HSE predicts that LaGaSbBi in C2221 has a computed bandgap energy of 0.00 eV.
rev-vdW-DF2 predicts that LuHgSn2 in P4/nmm has a D(E) averaged from about 0.2 eV below to about 0.2 eV above EF of 0.463 states/eV per atom.
r²SCAN gives Hf3In2 in R-3m (at 1 GPa) a R(589 nm) of 50.49 %, an index of refraction at 589 nm of 3.469, an extinction coefficient κ (λ = 589 nm) of 2.838, an index of refraction at 193 nm of 1.404 and an extinction coefficient κ (λ = 193 nm) of 2.276.
LDA predicts that Rb3NaAu2P2 in Pm has a computed bandgap energy of 0.65 eV.
HSE predicts that barium orthothiosilicate in Ama2 (keeping the Sr2SiS4 lattice) has a computed bandgap energy of 4.02 eV.
r2SCANh predicts that Mg2SnCdSe4 in C2/m has a computed Eg (direct) of 2.299 eV.
MS2 gives IrSn2 in Fm-3m (+1.5% biaxial strain in the (110) plane) an atomic volume of 21.3 Å3/atom. When unstrained IrSn2 (Fm-3m) is measured, the volume is 21.22 Å³/atom (diffraction).
LDA predicts that atokite (Pd3Sn) ((001)-plane biaxial strain: -2%) has an atomic volume of 15.1 Å3/atom. Experimentally, unstrained Pd3Sn (Pm-3m) has a volume of 15.71 Å³/atom (diffraction).
LDA gives Y2SeH4 in R-3m (remark: doubtful: it includes the strain energy of another functional's geometry) a ΔHf of -1.16 eV atom⁻¹.
TASK gives Mg2CdHgTe4 in I-4 ((001)-plane biaxial strain: -3%) a me* of 0.26 m0.
r²SCAN predicts that C15 HfW2 has a minimum optical phonon frequency ω_min at the Γ point (imaginary modes negative) of 133.6 cm⁻¹.
PET-OMat-S (machine-learned potential) gives Sr2Au4AgSn3 in P-4m2 ((001)-plane biaxial strain: +2%) an atomic volume of 25.6 Å3/atom.